{"formula": "BeMgO2", "sg": "#156", "case": "+1% uniaxial strain along [1-100]", "xc": "DFT (PBEsol)", "static dielectric constant": 10.9}
{"formula": "Mn2MgSe3", "sg": "#63", "xc": "PET-OMat-S (machine-learned potential)", "remark": "without LO-TO splitting", "highest zone-center phonon [cm-1]": 320}
{"formula": "NaCuCl2", "sg": "R-3m", "xc": "r2SCAN+rVV10", "volume [Å³/atom]": 18.5}
{"formula": "SnVS4", "sg": "#65", "case": "on the lattice of NbSnS4", "xc": "SCAN", "density of states within about 0.2 eV of the Fermi level [states/eV per atom]": 0.346, "spin polarisation near the Fermi level [%]": 78.84, "largest spin moment on one atom [μB]": 1.424}
{"formula": "Pt", "sg": "Fm-3m", "case": "at 15 GPa", "xc": "rSCAN", "density of states within about 0.2 eV of the Fermi level [states/eV per atom]": 1.648, "mean Fermi velocity [10⁵ m/s]": 4.492}
{"formula": "V2SeO4F2", "sg": "#74", "xc": "DFT (r2SCAN)", "largest spin moment on one atom [μB]": 1.860}
{"formula": "CdS", "sg": "#186", "case": "on the lattice of CdSe", "xc": "BLYP", "shear modulus (Hill average) [GPa]": 16.84, "Young's modulus (Hill average) [GPa]": 40.75, "elastic constant C11 [GPa]": 47.80, "elastic constant C12 [GPa]": 13.35, "elastic constant C13 [GPa]": 9.40, "lab value": "unstrained CdS (B4 (α-ZnS type), P63mc): C13 45.67 GPa (300 K); unstrained CdS (P63mc): Young's modulus 45 GPa, C11 90.7 GPa; unstrained CdS (hexagonal, P63mc): shear modulus 15 GPa (polycrystal, 293 K), C12 58.1 GPa (single crystal, constant electric field)"}
{"formula": "AlGa2P2As", "sg": "#156", "xc": "DFT (LDA)", "hole mass (harmonic mean over directions) [m_e]": 0.192}
{"formula": "HfTi3Si4", "sg": "P21/m", "case": "P21/m order with 30% unlike pairs", "xc": "DFT (PBEsol)", "remark": "doubtful: it includes the strain energy of another functional's geometry", "formation energy [eV/atom]": -0.84}
{"formula": "TiZrTe4", "sg": "P2/m", "case": "-2.4% uniaxial strain along [010]", "xc": "rev-vdW-DF2", "energy relative to the unstrained cell [meV/atom]": 3.617, "uniaxial stress, positive in tension [GPa]": -1.757}
{"formula": "TaWCo6", "sg": "P4/mmm", "case": "-3.6% uniaxial strain along [110]", "xc": "LAK", "remark": "doubtful", "theoretical band gap [eV]": 0.00}
{"formula": "Suzuki phase MgLi6F8", "xc": "PBEsol+D3(BJ)", "electron effective mass [m_e]": 0.74}
{"formula": "ordered Sn0.25Si0.25Ge0.5", "sg": "#115", "xc": "hybrid DFT (HSE06)", "theoretical smallest direct gap [eV]": 0.423}
{"formula": "ordered Ge1.5Sn1.5N4", "sg": "#146", "xc": "HSE06@PBE", "theoretical smallest direct gap [eV]": 1.829}
{"formula": "Pt2Fe2HfMg", "sg": "#44", "case": "-1% biaxial strain in the (001) plane", "xc": "DFT (PBE)", "volume [Å³/atom]": 15.6}
{"formula": "HfP2S6", "sg": "#43", "case": "+1% biaxial strain in the (001) plane", "xc": "DFT (PBEsol)", "hole mass (harmonic mean over directions) [m_e]": 1.541, "energy relative to the unstrained cell [meV/atom]": 0.136, "mean in-plane stress, positive in tension [GPa]": 0.159}